First-principles data

Q: What does DFT-r2SCAN give for double perovskite TaLaCa2O6 (remark: without LO-TO splitting)?
A: The top zone-centre optical mode is 763 cm-1.

Task: estimate the DFT-HSE06 result for Ca3NAs (space group P63/mmc, No. 194).
Answer: computed minimum direct energy gap 1.155 eV

Q: What does DFT-HSE06 give for HgCu2SiS4 (space group Pc, No. 7)?
A: The lowest zone-centre optic mode frequency (negative when imaginary) is 40.67 cm-1.

Task: estimate the rVV10 result for Zr2PSe2 (space group C2/m).
Answer: V/N 23 Å3/atom

Q: What does PET-OMAD-S+D3(BJ) (machine-learned potential) give for HgAgPSe4 (space group Pc, No. 7)?
A: The E_f is -0.1 eV atom⁻¹.

Task: estimate the OFR2 result for Sn2TiSe6 (space group C2/m, No. 12).
Answer: computed energy band gap 0.0 eV

Task: estimate the DFT-HSE06 result for Pb3GeTe8 (space group P422, No. 89).
Answer: density of states within about 0.4 eV of the Fermi energy 0.089 states/eV per atom and ω_max(Γ) of the simulation cell 181.3 cm-1

Q: What does DFT-PBEsol give for Os6Mo2CrSi3 (space group Immm, No. 71)?
A: The V/N is 14 Å3/atom.

Q: What does DFT (LDA) give for beta-MoB2 (space group R-3m) (remark: doubtful: it includes the strain energy of another functional's geometry)?
A: The E_f is -0.5 eV atom⁻¹.
As measured, MoB2 (phase not stated) has a formation enthalpy of -23 kcal/mol (298 K).

Task: estimate the PBEsol+SOC result for GaCoFeV (space group F-43m, No. 216) (biaxially strained by +1.6% in the (001) plane).
Answer: density of states within about 0.2 eV of the Fermi energy 0.785 states/eV per atom, largest atomic spin magnetic moment 0.556 μ_B and largest absolute orbital contribution to an atom's magnetic moment 0.013 μ_B

Task: estimate the DFT-HSE06 result for PbAt2 (space group P63mc, No. 186) (+1.2% strain applied along the [11-20] axis).
Answer: computed minimum direct energy gap 2.115 eV

Q: What does DFT-HSE06 give for Ga3InP2As2 (space group R3m, No. 160) (remark: doubtful: it includes the strain energy of another functional's geometry)?
A: The E_f is -0.4 eV atom⁻¹.

Q: What does DFT-r2SCAN give for Ni4CaGeP2 (space group P4/mmm, No. 123)?
A: The crystallographic density Dx is 6.183 g/cm³, the average nearest-neighbor distance is 2.347 Å, the lattice parameter a is 3.886 Å, the lattice constant c is 7.280 Å and the average Ge-site bond length (8 nearest neighbors) is 2.374 Å.

Task: estimate the BEEF-vdW result for MgBi2O6 (space group P42/mnm) (+1% biaxial strain in the (001) plane).
Answer: V/N 14 Å3/atom

Q: What does PBE0 give for LiSb3O4Cl2 (space group Amm2, No. 38) (under biaxial strain of +3% in the (100) plane, other dimensions fixed)?
A: The computed minimum direct energy gap is 4.079 eV, the strain-induced change in total energy is 11.02 meV/atom and the mean in-plane normal stress in the tension-positive convention is 3.227 GPa.

Q: What does DFT-PBEsol give for Nb3VAu3 (space group P-6m2) (remark: not the ground state)?
A: The magnetic moment is 0.2 Bohr magnetons per atom.

Q: What does GFN1-xTB (tight binding) give for zinc-blende AlAs (space group F-43m) (at 3 GPa)?
A: The V/N is 21 Å3/atom.
Measurements on AlAs (F-43m) at ambient pressure find a volume of 22.67 Å³/atom (diffraction).

Task: estimate the PET-MAD-S 1.6 (machine-learned potential) result for HgPb3Te4 (space group P4/mmm, No. 123).
Answer: B0 39 GPa

Q: What does DFT-HSE06 give for Al2Ru4NbTi (space group Pmm2, No. 25)?
A: The computed energy band gap is 0.0 eV.

Task: estimate the DFT-r2SCAN result for AlCdSbS (space group R3m, No. 160).
Answer: computed minimum direct energy gap 0.669 eV

Q: What does DFT-PBEsol give for MnSe2 (space group P63/mmc, No. 194) (remark: not the ground state)?
A: The degree of spin polarisation around EF is 6.72 % and the largest atomic spin magnetic moment is 3.435 μ_B.
In the lab, MnSe2 (pyrite, Pa-3) shows an ordered moment of 5 μB (for Mn).

Q: What does DFT (LDA) give for La4Sr3O9 (space group R32, No. 155) (in the Ba3La4O9 lattice)?
A: The computed energy band gap is 2.8 eV.

Task: estimate the DFT-PBEsol result for Zr2N2O (space group I4/mmm, No. 139) (biaxially strained by +1.6% in the (001) plane).
Answer: computed energy band gap 1.4 eV

Q: What does DD-r2SCANH give for chalcostibite CuSbS2 (biaxially strained by -2.4% in the (001) plane)?
A: The computed minimum direct energy gap is 1.730 eV.
Experiment gives unstrained CuSbS2 (orthorhombic chalcostibite, Pnma) a smallest direct gap of 1.41 eV (powder, UV-VIS-NIR diffuse reflectance).

Task: estimate the DFT-PBEsol result for B2PAs (space group Pmc21, No. 26) (biaxially strained by +2.4% in the (001) plane).
Answer: computed energy band gap 0.6 eV

Task: estimate the PET-OMat-S+D3(BJ) (machine-learned potential) result for HP1-SiS2 (space group P21/c) (+2.4% uniaxial strain along [010], other dimensions held).
Answer: lowest zone-centre optic mode frequency (negative when imaginary) 79.58 cm-1

Q: What does PBEsol+SOC give for OsMn2Si (space group Pmmm, No. 47) (biaxially strained by +2.4% in the (100) plane) (remark: doubtful)?
A: The magnetic moment is 0.5 Bohr magnetons per atom.

Q: What does DFT-r2SCAN give for BaSrCa2O8 (space group C2/m) (remark: doubtful)?
A: The direction-averaged hole mass mh (harmonic mean) is 2.055 mₑ.

Q: What does SevenNet-0 (machine-learned potential) give for In2Au2MgSr (space group P-3m1, No. 164) (remark: without LO-TO splitting)?
A: The top zone-centre optical mode is 159 cm-1.

Q: What does MACE-MPA-0 (machine-learned potential) give for ZnLiZr2Sc8 (space group I4/mmm, No. 139)?
A: The Hill shear modulus is 32.12 GPa, the VRH Young's modulus is 79.47 GPa, the C11 is 79.04 GPa, the C12 is 32.61 GPa, the C13 is 39.92 GPa and the C33 is 70.09 GPa.

Q: What does rSCAN give for Y2SbTe (space group R3m)?
A: The V/N is 30 Å3/atom.

Q: What does LAK give for TiMnCoSn (space group F-43m)?
A: The computed minimum direct energy gap is 0.656 eV.